compound, symmetry, case, method, remark, result, experimental value
CsCl-type LaZn, Pm-3m, "Cu substituting for Zn, 1 in 16", vdW-DF2, -, density of states within about 0.4 eV of the Fermi level 0.956 states/eV per atom, -
WNbCsO6, "Imma, #74", "V_Cs (q = 0) defect, supercell of 36 atoms", r2SCAN, -, calculated widest gap near the Fermi level 3.185 eV; calculated gap between filled and empty levels 0.000 eV, "undoped WNbCsO6 (alloy, Fd-3m): band gap = 3.5 eV (diffuse reflectance)"
Al5CuNbTi, "P4/mmm, #123", "Hf_Nb defect, 1 of 4 replaced", PBEsol, -, density of states within about 0.4 eV of the Fermi level 0.708 states/eV per atom, -
β-mercury sulfide, -, -, r2SCAN, -, volume 26.2 Å³ per atom, volume = 25.05 Å³/atom (diffraction)
Mo2Ta2CN3, "P3m1, #156", "Bi_Mo defect (site 1 of 2), 25% Bi-doped", r2SCAN, -, density of states within about 0.4 eV of the Fermi level 0.352 states/eV per atom, -
FeTiCl6, "R3, #146", -, LDA, -, volume 20.4 Å³ per atom, -
ordered Mg0.5Zn0.5O, "P3m1, #156", "Mg_Zn (q = 0) defect (site 1 of 3), supercell size: 36 atoms, reference: pure elements", vdW-DF, doubtful: it includes the strain energy of another functional's geometry, formation energy -2.40 eV, -
NiLaBP, "P4/nmm, #129", -, PBEsol, -, calculated band gap 0.00 eV, -
Al4CuPt, "I422, #97", "Sn_Al defect, 1 of 16 replaced", LDA, -, density of states within about 0.4 eV of the Fermi level 0.351 states/eV per atom, -
alpha-SnO, P4/nmm, "sheet, 4 layers", LDA, -, ionization potential 4.27 eV, "SnO (P4/nmm): ionisation energy = 4.65 eV (film, p-type, measured in air, photoelectron spectroscopy in air)"
W3CrTa4N8, "P3m1, #156", -, PET-OMat-S (machine-learned potential), -, formation energy -0.72 eV per atom, -
anti-CdI2-type tantalum hemicarbide, -, "O_C defect, 1 of 9 replaced", PBEsol, -, substitution energy -1.46 eV, -
antimony(III) telluride, -, "Bi_Te defect (6-fold site) in a sheet, biaxial strain ε_∥ = -0.5%, Bi doping level 16.7%", LDA, -, work function 5.05 eV, -
ordered Si1.5Ge0.5C(100) slab, "C2, #5", 15.2 Å thin film, PBE+D3(BJ), -, electron affinity 4.61 eV, -
AlGa2As3(100) slab, "Imm2, #44", 6.0 Å thin film, HSE06@PBE, -, calculated smallest direct gap 1.442 eV, -
ordered WS1.5Se0.5, "Pm, #6", "two-dimensional structure, 1-layer-thick film", HSE06@PBE, -, calculated smallest direct gap 2.409 eV, -
Ni2Mo2W, "C2/m, #12", -, PBE, -, density of states within about 0.2 eV of the Fermi level 0.683 states/eV per atom, -
1T-iridium ditelluride, -, "Bi_Te defect, 1 of 18 replaced", rev-vdW-DF2, doubtful: it includes the strain energy of another functional's geometry, substitution energy 0.55 eV, -
SnAuCu, "I4/mmm, #139", -, PBEsol, -, volume 17.8 Å³ per atom, -
wurtzite cadmium sulphide(11-20) slab, -, 6.2 Å thin film, PBEsol+D3(BJ), -, surface energy 0.70 J/m², -
Al2Ga2ScLu3O12, "R3, #146", -, PBE, doubtful, hole mass (harmonic mean over directions) 3.139 m_e, -
yttrium orthoaluminate, "R32, #155", "V_Y (q = 0) defect, supercell size: 40 atoms, reference: pure elements", r2SCAN, -, formation energy 11.36 eV, -
Mo2CB, "R-3m, #166", "V_B (q = 0) defect, supercell size: 28 atoms, reference: pure elements", LDA, -, formation energy -0.05 eV, -
cubic double perovskite strontium nickel tungstate, -, -, r2SCAN, doubtful, hole mass (harmonic mean over directions) 0.684 m_e, -
Bi3Se4, "R-3m, #166", "V_Se (q = 0) defect (6-fold site), supercell of 28 atoms", r2SCAN+D3(BJ), -, mean outward shift of the defect site's first shell of neighbours -0.435 Å; largest shift of a host atom 2.461 Å, -
BiSbTe3, "C2/m, #12", "two-dimensional structure, 2-layer stack", PBE+D3(BJ), -, hole mass (harmonic mean over directions) 0.198 m_e, -
ordered Si0.5Ge0.25Sn0.25(11-20) slab, "R3m, #160", "hydrogen-terminated film, 8.1 Å thick", PBEsol, -, ionization potential 4.56 eV, -
ordered Ga0.25Al0.75Sb(11-20) slab, "R3m, #160", 8.7 Å thin film, PBEsol, -, electron affinity 4.19 eV, -
Pt2Cu3La, "P6/mmm, #191", -, PBE, doubtful: it includes the strain energy of another functional's geometry, formation energy -0.50 eV per atom, -
luzonite-type Al0.25Ga0.75As, -, -, r2SCAN, -, volume 22.8 Å³ per atom, -
Ga2NP, "P3m1, #156", "Ge_Ga defect (next to 1 N), 1 of 18 replaced", PBEsol, -, lattice constant a 3.518 Å; lattice constant c 5.828 Å; mean distance from the doped site to its nearest neighbour 1.918 Å; change in volume per atom 0.663 %, -
Cd2EuAs2(0001) slab, "P-3m1, #164", 7.3 Å thin film, PBE, -, net magnetic moment 1.39 μB per atom, -